Calculated properties

| crystal | space group | system | theory | volume [Å³ per atom] | observed |
|---|---|---|---|---|---|
| Y3Ru2Au | P4/mmm | - | PET-OMat-S (machine-learned potential) | 20.9 | - |
| NiMo2Si2 | C2/m | +2% uniaxial strain along [001] | GGA-PBEsol | 13.2 | - |
| Ca3MgB16 | Pm | - | GGA-PBEsol | 9.5 | - |
| C4H5BrN2O | P-1 | at 2 GPa | r2SCAN+D4 | 9.7 | C4H5BrN2O (P-1) at ambient pressure: volume = 11.53 Å³/atom (293 K, diffraction) |
| Pt7Pd | Fm-3m | +0.75% biaxial strain in the (001) plane | GFN1-xTB (tight binding) | 17.1 | - |
| NaAgTa2N4 | C2 | C2 order | PET-OMAD-S (machine-learned potential) | 14.8 | - |
| Mn2FeNi9 | P-3m1 | - | HSE | 11.4 | - |
| Ni2Cu | P-3m1 | +1.5% biaxial strain in the (0001) plane | r2SCAN-L | 11.2 | - |
| Ga3PO7 | R3m | - | r²SCAN | 11.1 | volume = 10.98 Å³/atom (293 K, diffraction) |
| Pb3ZnSe4 | P-43m | - | DFT-LDA | 32.8 | - |
| Ti3GeN2 | P63/mmc | - | r²SCAN | 11.6 | - |
| NaInAs | C2/m | - | GGA-PBEsol | 24.7 | - |
| Sn3HfS3Se5 | P3m1 | - | r2SCAN+rVV10 | 24.9 | - |
| Hg3Zn3Se5Te | P3m1 | - | HSE | 27.3 | - |
| Hg2SO4 | P2/c | -1.2% biaxial strain in the (001) plane | MACE-MPA-0+D3(BJ) (machine-learned potential) | 17.2 | unstrained Hg2SO4 (P2/c): volume = 16.59 Å³/atom (295 K, diffraction) |
| Ag7Cu | Pmmm | - | EAM (force field) | 16.5 | - |